DFT results

We ran PBEsol on the (11-20) face of rhombohedral ordered Sn0.8Ge0.2Se0.2Te0.8 (R3m, no. 160) (6.5 Å film) and found that its mean distance to the nearest neighbour is 2.775 Å, its distance between the film's outermost nuclei is 4.324 Å and its shortest distance between two atoms is 2.560 Å. When a Pt substitutional on Ni in orthorhombic NiSi (Pmmn, no. 59) (1 in 16) is calculated with PBEsol, the lattice constant a is 2.984 Å, the lattice constant b is 3.286 Å, the lattice constant c is 4.697 Å, the mean distance from the doped site to its 10 nearest neighbours is 2.551 Å and the change in volume per atom is 1.940 %. When orthorhombic Mg3TeSe2 (Cmc21, no. 36) is calculated with WC (remark: doubtful: it includes the strain energy of another functional's geometry), the energy of mixing from MgTe and MgSe in the P63mc structure is 5.629 meV/atom. When HfTi3Si2Ge2 (Pm) is calculated with revTPSS (remark: doubtful: it includes the strain energy of another functional's geometry), the energy of formation is -0.8 eV/atom. We ran SevenNet-l3i5 (machine-learned potential) on tetragonal TiCsI2Cl (P4/mmm, no. 123) and found that its volume is 36 Å³/atom. We ran PBE on the (111) face of bcc K (16.6 Å film) (remark: doubtful) and found that its density of states within about 0.2 eV of the Fermi level is 0.857 states/eV per atom. When the (010) face of monoclinic ordered In0.5Ga0.5N (Cm, no. 8) (5.0 Å film) is calculated with HSE06@PBE, the computed smallest direct gap is 1.661 eV. In experiments on In0.5Ga0.5N (alloy, wurtzite, P63mc), the band gap is 1.75 eV (film, 295 K, optical absorption). We ran PBE on the (100) surface of YGaAlN3 (P21) (5.1 Å film) and found that its ionization energy is 3.5 eV. We ran HSE06@PBE on the (11-20) surface of Al2O3 (R3m) (7.6 Å film) and found that its electron affinity is 3.2 eV. When Al2O3 (amorphous) is measured, the electron affinity is 3 eV. We ran PBE on the (10-11) surface of Au4Cu (R-3m) (5.0 Å film) and found that its work function is 5.1 eV. When monoclinic Fe4ZrBaP4 (C2/m, no. 12) is calculated with PBE, the lowest optical phonon at the zone centre (negative if imaginary) is 55.07 cm⁻¹. When neutral interstitial F in tetragonal FeBiO2S (P4mm, no. 99) (30-atom cell, from the pure elements) is calculated with PBE, the defect formation energy is -1.0 eV. When AlInGa4P4As2 (Cm) is calculated with PET-MAD-S 1.6 (machine-learned potential), the energy of formation is -0.5 eV/atom. We ran PBE on monoclinic In3Ni (C2/m, no. 12) and found that its lattice constant a is 5.900 Å, its lattice constant b is 3.409 Å, its lattice constant c is 8.952 Å, its density is 7.627 g/cm³, its mean distance to the nearest neighbour is 2.795 Å and its mean distance from In to its 3 nearest neighbours is 2.847 Å. We ran BLYP on the (110) face of tetragonal AlCoFe2 (P4/mmm, no. 123) (5.8 Å film) and found that its net moment is 1.5 μB/atom. We ran HSE06@PBE on the (110) face of zincblende CdSe (F-43m, no. 216) (13.2 Å film) and found that its computed band gap is 1.8 eV. Measurements on bulk CdSe (zincblende, F-43m) find a band gap of 1.7 eV (300 K).